Task: estimate the HSE06 result for AgCuZnGeTe4 (I-4) (ε_biax = +2% in the (001) plane) (remark: doubtful).
Answer: theoretical band gap 0.3 eV

Task: estimate the OFR2 result for copper monosulfide (CuS) (C2/m).
Answer: volume 15 Å³/atom
As measured, CuS (P63/mmc) has a volume of 17.01 Å³/atom (diffraction).

Q: What does MACE-MPA-0 (machine-learned potential) give for A15 Nb3Pt (Pm-3n)?
A: The energy of formation is -0.4 eV/atom.

Q: What does r²SCAN+D4+SOC give for hexaiodobenzene (C6I6)?
A: The hole mass (harmonic mean over directions) is 1.783 m_e.